DFT-PBE predicts that the (100) Ni₂GaSb surface (Pmn2₁) (5.5 Å film) has a work function of 4.66 eV.

DFT-HSE06 gives the (110) surface of NbP (I41md) (4.7 Å film) a work function of 4.59 eV.

DFT-PBE predicts that the (100) CoCdAs surface (P4/nmm) (8.0 Å film) has a work function of 4.28 eV.

DFT-PBE predicts that the (100) surface of Ti5NbN6 (C2/m) (13.5 Å film) has a work function of 2.95 eV.

DFT-PBEsol predicts that the (100) ordered PdGe₀.₅Si₀.₅ surface (Pmn2₁) (5.1 Å film) has a work function of 4.61 eV.

rev-vdW-DF2 predicts that the (11-20) RuIr surface (R-3m) (8.0 Å film) has a work function of 4.90 eV.

DFT-PBE gives a sheet of Sn2Ge2H (with Br for the outermost H) a work function of 5.71 eV.

DFT-PBE gives a (100) film of PtZnAl4 (about 9 Å thick, with Tl for the outermost Al) a work function of 3.80 eV.

DFT-PBE gives the (11-20) FePd surface (R-3m) (9.5 Å film) a work function of 4.35 eV.

DFT (LDA) predicts that the (001) Ru₂Rh surface (C2/c) (6.4 Å film) has a work function of 5.42 eV.

DFT-PBE gives the (11-20) TiNi₃Al₂ surface (P-3m1) (4.1 Å film) a work function of 4.30 eV.

rSCAN gives an isolated sheet of ZrTe₂ (P-3m1) (1 layer) a work function of 4.99 eV.

DFT-PBEsol gives the (100) Fe₂Co₄Ni surface (C2/m) (14.9 Å film) a work function of 4.61 eV.

DFT-r2SCAN predicts that the (11-20) ScNbC₂ surface (R-3m) (8.0 Å film) has a work function of 3.77 eV.

DFT-r2SCAN gives the (11-20) surface of CaSiGe (R3m) (5.8 Å film) a work function of 3.63 eV.

DFT-PBE gives the (110) RuNiAl₃ surface (I4mm) (4.4 Å film) a work function of 4.59 eV.

r²SCAN+rVV10 gives the (110) VN surface (F-43m) (7.7 Å film) a work function of 4.50 eV. Measurements on VN (Fm-3m) find a work function of 2.75 eV (thermionic emission).

DFT-PBEsol gives the (111) L12 NbCo₃ surface (8.3 Å film) a work function of 4.97 eV.

r²SCAN+rVV10 gives an isolated sheet of 1T-TaS₂ (1 layer) a work function of 5.11 eV. As measured, TaS2 (P-3m1) has a work function of 5.2 eV.

DFT-r2SCAN predicts that the (001) Ta₄InTe₄Se₄ surface (F-43m) (11.0 Å film) has a work function of 4.74 eV.

optB88-vdW predicts that the (010) NiAl₂ surface (P2₁/m) (4.2 Å film) has a work function of 4.26 eV.

WC gives the (111) surface of NiCu2 (Fm-3m) (12.7 Å film) a work function of 5.10 eV.

DFT (LDA) predicts that the (11-20) AgCu₂Sn surface (P-6m2) (8.1 Å film) (remark: doubtful: the cells may differ in a second way, such as a distortion that only some of them made, so their differences needn't come from the stated change) has a work function of 4.20 eV.

DFT-PBE predicts that the (11-20) PtNi₂Si₆ surface (P-3m1) (5.9 Å film) has a work function of 4.92 eV.

DFT-PBEsol predicts that the (100) NbAs surface (I4₁md) (3.4 Å film) (remark: doubtful: the cells may differ in a second way, such as a distortion that only some of them made, so their differences needn't come from the stated change) has a work function of 4.91 eV.

vdW-DF-cx gives the (11-20) AlCu surface (P-6m2) (12.4 Å film) a work function of 4.04 eV.

DFT-r2SCAN gives the (110) CsCl-type ScAl surface (11.8 Å film) a work function of 3.81 eV.

DFT-r2SCAN gives the (11-20) WC-type NbN surface (8.8 Å film) a work function of 4.14 eV. Measurements on NbN (phase not stated) find a work function of 3.92 eV.

RPBE predicts that the (010) surface of Pb6S5Se (C2/m) (6.3 Å film) (remark: doubtful: the k-mesh, or the interpolation on it, may be too coarse) has a work function of 4.00 eV.

r²SCAN+D3(BJ) gives an isolated sheet of 1T-TiSe₂ (2 layers) a work function of 5.44 eV.

revPBE predicts that the (100) NbTiO₄ surface (I-4m2) (7.9 Å film) has a work function of 3.53 eV.

DFT (LDA) predicts that the (001) surface of Ca2CuO3 (Immm) (6.0 Å film) has a work function of 2.68 eV.